Calculated properties

MnIr2Zn (space group P4/mmm) by MACE-MPA-0 (machine-learned potential) (remark: not the ground state) => volume 13.9 Å³/atom
hexagonal Sc3GeN2 (space group P63/mmc, hexagonal), pressurized to 6 GPa by PBEsol => volume 13.2 Å³/atom
cubic Fe3Si (triiron silicide) (space group Fm-3m, cubic), under uniaxial strain of +1.2% in the [001] direction by PET-OMat-S (machine-learned potential) => volume 10.9 Å³/atom; vs measured: unstrained Fe3Si (Fm-3m): volume 11.24 Å³/atom (diffraction)
triclinic C5H6N2S5 (space group P-1, triclinic) by rVV10 => volume 13.8 Å³/atom
Mg6SnO8 (space group Fm-3m), +0.75% biaxial strain in the (001) plane by HSE06 => volume 10.4 Å³/atom
tetragonal Sr2OTe (space group P4/nmm, tetragonal) by r²SCAN => volume 27.4 Å³/atom
rhombohedral CdSnTe2 (space group R3m, rhombohedral) by PBEsol => volume 38.8 Å³/atom
MnNi4Ge6 (space group I-42m) by HSE06 => volume 15.0 Å³/atom
orthorhombic MoTa2W6Nb3 (space group Immm, orthorhombic) by PBEsol => volume 16.3 Å³/atom
Cs4BeAs2 (space group R-3m) by PBEsol => volume 41.4 Å³/atom
ZrTi5S8 (space group Cmmm), +3% uniaxial strain along [001] by GFN1-xTB (tight binding) => volume 17.3 Å³/atom
monoclinic PtVS3Se (space group Pm, monoclinic) by rev-vdW-DF2 => volume 18.8 Å³/atom
orthorhombic CuCaO2 (space group Cmmm, orthorhombic), under uniaxial strain of +1.5% in the [001] direction by SevenNet-l3i5 (machine-learned potential) => volume 12.2 Å³/atom
rhombohedral SnPb4S2Se3 (space group R-3m, rhombohedral), ε_biax = -2% in the (0001) plane by PBEsol => volume 26.4 Å³/atom
TiP-type HfAs (space group P63/mmc, hexagonal), ε_biax = +1% in the (0001) plane by r²SCAN => volume 19.9 Å³/atom
orthorhombic NiPdCo (space group Imm2, orthorhombic) by MACE-MPA-0 (machine-learned potential) => volume 12.6 Å³/atom
cubic CoFe4Hf (space group F-43m, cubic) by r²SCAN => volume 13.2 Å³/atom
orthorhombic AuS2Cl (space group C2221, orthorhombic) by rev-vdW-DF2 => volume 24.5 Å³/atom
Ir4CuAl3 (space group Pmmm) by r²SCAN => volume 13.3 Å³/atom
Hg4Sn4S2Te5Se (space group P2/m) by PBEsol => volume 26.4 Å³/atom
MgMnCoPt (space group P-42m) by MACE-MPA-0 (machine-learned potential) => volume 14.0 Å³/atom
paraguanajuatite (bismuth triselenide), under uniaxial strain of +0.5% in the [11-20] direction by PET-OMat-S+D3(BJ) (machine-learned potential) => volume 28.4 Å³/atom; vs measured: unstrained Bi2Se3 (R-3m): volume 28.38 Å³/atom (diffraction)
Pd3S (space group Cmcm), -1% biaxial strain in the (010) plane by r²SCAN => volume 15.6 Å³/atom
Ba2SrMnO6 (space group Fm-3m) by CHGNet 0.3.0 (machine-learned potential) => volume 16.0 Å³/atom
tetragonal SiC (carborundum) (space group P-4m2, tetragonal) by r²SCAN => volume 10.6 Å³/atom; vs measured: SiC (R3m): volume 10.33 Å³/atom (diffraction)
orthorhombic Cu2Rh5 (space group Immm, orthorhombic), under uniaxial strain of -2.4% in the [001] direction by HSE12s => volume 13.0 Å³/atom
LiAcFeH6 (space group P3m1), -1.5% uniaxial strain along [0001] by PBEsol => volume 9.5 Å³/atom
tetragonal In3Rh2Ru (space group I4/mmm, tetragonal), I4/mmm ordered phase, 67% dissimilar pairs by PET-MAD-S 1.6 (machine-learned potential) => volume 16.5 Å³/atom
tetragonal Al3AgCd4 (space group P4/mmm, tetragonal) by PET-MAD-S 1.6 (machine-learned potential) => volume 19.0 Å³/atom
RbCaSbI6 (space group P312) by PBEsol => volume 46.9 Å³/atom
tetragonal Cr2GdGe2 (space group I4/mmm, tetragonal) by HSE06 => volume 18.8 Å³/atom
skippenite (Bi2Se2Te) (space group R-3m, rhombohedral) by rev-vdW-DF2 => volume 30.8 Å³/atom; vs measured: volume 29.43 Å³/atom (diffraction)